Computed values

- Ga2NAs in P3m1, No. 156, ε_biax = +1.2% in the (0001) plane: DFT (PBEsol) mean atomic volume 17 Å^3/atom
- FeCu3Ag4F12 in P-1, No. 2: PBE+U mean atomic volume 13 Å^3/atom
- HfNbCrN3 in P3m1: DFT (PBEsol) mean atomic volume 10 Å^3/atom
- In2CuLiSe4 in I-4, No. 82, ε_biax = -3.6% in the (001) plane: DFT-LDA mean atomic volume 24 Å^3/atom
- NiCoFe2 in P4/mmm, No. 123: DFT-LDA mean atomic volume 10 Å^3/atom
- Nb5CN4 in R-3m, No. 166, at 20 gigapascals: PET-MAD-S 1.6 (machine-learned potential) mean atomic volume 10 Å^3/atom
- HfNb2 in Fd-3m: DFT (PBEsol) mean atomic volume 19 Å^3/atom
- VNbTi2N4 in C2/m, No. 12, ε_biax = +1.6% in the (100) plane: MACE-MPA-0 (machine-learned potential) mean atomic volume 10 Å^3/atom
- Cu3Co in Pm-3m, No. 221: DFT (PBE) mean atomic volume 12 Å^3/atom
- Zn2SSe in P3m1, -2.4% biaxial strain in the (0001) plane: DFT (PBEsol) mean atomic volume 20 Å^3/atom
- NaH2As3O9 in P-1, No. 2, ε_biax = -1% in the (001) plane: DFT (PBEsol) mean atomic volume 12 Å^3/atom; vs measured: unstrained NaH2As3O9 (P-1): volume 11.56 Å³/atom (diffraction)
- CrAg2MgF7 in Imma, No. 74: PBE+U mean atomic volume 14 Å^3/atom
- W2CrCo3Ga2 in Pn-3m: DFT (PBE) mean atomic volume 13 Å^3/atom
- Sn2PbBaO6 in P4/mmm, No. 123: DFT (PBEsol) mean atomic volume 14 Å^3/atom
- MgZn2O3 in Cmc21: DFT (PBEsol) mean atomic volume 12 Å^3/atom
- A-type Y2O3 in P-3m1, No. 164: MACE-MPA-0 (machine-learned potential) mean atomic volume 14 Å^3/atom; vs measured: Y2O3 (Ia-3): volume 14.87 Å³/atom (diffraction)